r²SCAN run on tetragonal Rb2MgSiTe4 in No. 121 finished: atomic volume = 36 Å³/atom
r²SCAN+rVV10 run on tetragonal CaCdN in No. 129, spin polarisation off finished: atomic volume = 17 Å³/atom
PBE run on TiN2 in I4/mcm finished: atomic volume = 8 Å³/atom
r²SCAN run on SmSc(BO3)2 in R-3 finished: atomic volume = 11 Å³/atom
HSE06+D3 run on orthorhombic PbW2O7 in No. 36 finished: atomic volume = 13 Å³/atom
r²SCAN run on PdSn2 in Fm-3m finished: atomic volume = 23 Å³/atom [observed: PdSn2 (I41/acd): volume = 21.37 Å³/atom (diffraction)]
r²SCAN run on hexagonal ZrCoSn in No. 189 finished: atomic volume = 18 Å³/atom [observed: volume = 17.48 Å³/atom (diffraction)]
r²SCAN+rVV10 run on Ba2PdAg in Fm-3m finished: atomic volume = 30 Å³/atom